First-principles data

We ran DFT (PBEsol) on B20 FeGe (space group P213) and found that its B_0 is 188 GPa. Experimentally, it has a bulk modulus of 130 GPa (cubic B20, 295 K, high-pressure synchrotron powder diffraction).